Calculated properties

Zr2SnS5Te (space group P1) | r²SCAN+SOC (remark: doubtful: it includes the strain energy of another functional's geometry) | formation enthalpy: -1.22 eV atom⁻¹
MgZn2Se3 (space group P63mc) | rSCAN | formation enthalpy: -1.04 eV atom⁻¹
Cu2CdTiS2Se2 (space group Fmm2) | HSE | formation enthalpy: -0.79 eV atom⁻¹
ScNiSn (space group P63mc) | TPSS (remark: doubtful: it includes the strain energy of another functional's geometry) | formation enthalpy: -0.63 eV atom⁻¹
magnesium nitride (space group R-3c) | r²SCAN | formation enthalpy: -0.86 eV atom⁻¹; vs experiment: Mg3N2 (Ia-3): formation enthalpy -462 kJ/mol (298 K, Kubaschewski thermochemical tables)
Sr2SiF8 (space group C2/m) | r²SCAN | formation enthalpy: -3.89 eV atom⁻¹
Lu6TeS12 (space group R-3) | HSE | formation enthalpy: -1.67 eV atom⁻¹
BaMg2PAs (space group P3m1) | HSE | formation enthalpy: -1.08 eV atom⁻¹
IrWO5 (space group Amm2) | r²SCAN | formation enthalpy: -1.50 eV atom⁻¹
Cu2ZrSe3 (space group C2/m) | SG4 | formation enthalpy: -0.75 eV atom⁻¹
YNi6P4 (space group P-6m2) | GGA-PBEsol | formation enthalpy: -0.79 eV atom⁻¹
Pd5SbGe (space group P4/mmm) | HSE (remark: doubtful: it includes the strain energy of another functional's geometry) | formation enthalpy: -0.64 eV atom⁻¹
KBiHf2O6 (space group P4mm) | TPSS (remark: doubtful: it includes the strain energy of another functional's geometry) | formation enthalpy: -2.72 eV atom⁻¹
RbCaH2F (space group P4/mmm) | RPA@r²SCAN | formation enthalpy: -1.55 eV atom⁻¹
K3RbBeAs2 (space group R3m) | r²SCAN+D3(BJ) | formation enthalpy: -0.55 eV atom⁻¹
Ti3Se2Te4 (space group P-3m1) | HSE06+D3(BJ) | formation enthalpy: -0.97 eV atom⁻¹
Ba4PBiO (space group I4mm) | HSE (remark: doubtful: it includes the strain energy of another functional's geometry) | formation enthalpy: -1.59 eV atom⁻¹
Ge3S4Se2 (space group P3m1) | DFT-LDA (remark: doubtful: it includes the strain energy of another functional's geometry) | formation enthalpy: -0.28 eV atom⁻¹
SrPd4Ag (space group F-43m) | HSE | formation enthalpy: -0.42 eV atom⁻¹
TaW2MoAs4 (space group Pmm2) | optB88-vdW | formation enthalpy: -0.07 eV atom⁻¹
ZnZr3 (space group Pmm2) | GGA-PBEsol | formation enthalpy: -0.03 eV atom⁻¹
PdNi3Ge2 (space group P4mm) | PET-OMat-S (machine-learned potential) | formation enthalpy: -0.34 eV atom⁻¹
TiNiZnIn (space group F-43m) | optB88-vdW | formation enthalpy: -0.19 eV atom⁻¹
Ca2Au2SeTeF2 (space group P4mm) | GGA-PBEsol | formation enthalpy: -1.82 eV atom⁻¹